Q: What does r2SCAN+U+rVV10 give for Rb3NaMnCl6 in R-3m?
A: The volume is 30.9 Å³ per atom.

Q: What does r²SCAN give for cubic Th$_{11}$Ru$_{12}$C$_{18}$ in I-43m?
A: The volume is 15.4 Å³ per atom.
Experimentally, it has a volume of 15.21 Å³/atom (diffraction).

Q: What does r²SCAN give for orthorhombic Rh$_{2}$CuSn$_{2}$ in Pmma?
A: The volume is 17.1 Å³ per atom.

Task: estimate the r²SCAN result for orthorhombic Sr$_{4}$GeSi$_{3}$ in Pmm2.
Answer: volume 27.9 Å³ per atom

Q: What does r2SCAN+rVV10 give for monoclinic Cs$_{2}$BeS$_{2}$ in P2$_{1}$/c?
A: The volume is 32.0 Å³ per atom.

Q: What does r2SCAN+rVV10 give for monoclinic CsRb$_{2}$OsCl$_{8}$ in P2/m?
A: The volume is 32.5 Å³ per atom.

Task: estimate the r2SCAN+rVV10 result for orthorhombic CsSrGaS$_{3}$ in Cmcm.
Answer: volume 30.1 Å³ per atom

Q: What does r²SCAN give for orthorhombic Y$_{2}$Mg$_{3}$In in Fmmm?
A: The volume is 25.9 Å³ per atom.

Q: What does r²SCAN give for cubic CaRh$_{2}$Sn in Fm-3m?
A: The volume is 17.5 Å³ per atom.

Task: estimate the r²SCAN result for orthorhombic NiSi in Pmmn.
Answer: volume 11.3 Å³ per atom
Experimentally, NiSi (Pnma) has a volume of 12.09 Å³/atom (diffraction).

Task: estimate the r²SCAN result for orthorhombic Ru$_{4}$Si$_{3}$ in Pnma.
Answer: volume 12.7 Å³ per atom

Task: estimate the r²SCAN result for orthorhombic Hf$_{4}$C$_{2}$As in Cmcm.
Answer: volume 15.5 Å³ per atom